First-principles data

intermetallic BaAl2Ga2 [Fmmm], 3 + 3 superlattice by DFT (PBEsol) -> mass density 4.910 g cm⁻³, average nearest-neighbour interatomic distance 2.806 Å, unit-cell edge length a 6.381 Å, unit-cell parameter b 10.93 Å, length of lattice vector c 19.25 Å, average distance from Al to its 4 nearest neighbors 2.668 Å
intermetallic BaAgBi [P63/mmc] by DFT (PBE) -> V/N 35.1 Å3/atom; vs observed: volume = 32.17 Å³/atom (293 K, diffraction)